Computed values

compound  space group  system  theory  remark  result  experiment
Cs₂FeAsI  Ima2  -  LDA  -  crystal density 5.052 g/cm3; mean distance to the closest neighbouring atom 2.814 Å; unit-cell edge length a 6.142 Å; length of lattice vector b 14.22 Å; c lattice constant 7.882 Å; ⟨d⟩ from the Fe site to its 2 NNs 2.279 Å  -
SnWO₅  I4mm  at 3 GPa  B3LYP  -  calculated minimum direct band gap 4.278 eV  -
LaHo₃N₄  Pm3̄m  -  SevenNet-l3i5 (machine-learned potential)  without LO-TO splitting  highest optical phonon frequency at Γ 420 1/cm  -
Sn5Sb  Cm  -  PET-OMAD-S (machine-learned potential)  -  formation energy from the elements 0.0 eV/atom  -
TiMo3CN3  P3m1  -  vdW-DF-cx  -  electronic density of states near the Fermi level (within about 0.2 eV) 0.310 states/eV per atom  -
ordered W₀.₅Mo₀.₅Te₂  -  freestanding sheet, -1% in-plane biaxial strain  PBEsol+SOC  -  calculated E_g 0.0 eV  -
Zn₃As₂  Pn3̄m  at 4 GPa  PBE  -  unit-cell edge length a 5.827 Å; crystal density 5.807 g/cm3; mean distance to the closest neighbouring atom 2.523 Å; ⟨d⟩ from the As site to its 6 NNs 2.523 Å  Zn3As2 (Pn-3m) at ambient pressure: a = 5.81 Å (diffraction); Zn3As2 (phase not stated) at ambient pressure: density = 5.528 g/cm³ (298 K)
VSiC₂  Pm  -  PET-OMat-S (machine-learned potential)  -  average volume per atom 11 A^3/atom  -
Se  P3₁21  uniaxial [112̄0] strain of -2%  LDA  -  strain energy per atom 1.145 meV atom⁻¹; uniaxial stress (tension positive) -0.759 GPa  -
KTaS₃  R3c  -  PBE0@PBE  -  calculated E_g 2.1 eV  -
Sr₂BiTaO₆  Amm2  -  PBEsol  -  formation energy from the elements -2.5 eV/atom  -
Nb₂S₅  I4/mmm  at 6 GPa  r2SCAN  -  calculated E_g 0.0 eV  -
Na₄Mn₇CoO₁₆  P2/m  -  r2SCAN  -  total magnetic moment per atom 0.9 μ_B/atom  -
Sc₃GaO₆  R3  uniaxial [11̄00] strain of +2.4%  LDA  -  calculated minimum direct band gap 4.330 eV  -
ordered CuIn₀.₅Al₀.₅O₂  C2/m  biaxially strained by +1% in the (001) plane, cell otherwise fixed  PBEsol  -  mean distance to the closest neighbouring atom 1.898 Å; shortest In nearest-neighbour distance 2.159 Å; largest In–ligand distance in the first coordination shell 2.188 Å  -
sphalerite (ZnS)  -  -  PBEsol  -  formation energy from the elements -0.8 eV/atom  formation enthalpy = -205.98 kJ/mol, or -1.0674 eV/atom (sphalerite, 298.15 K)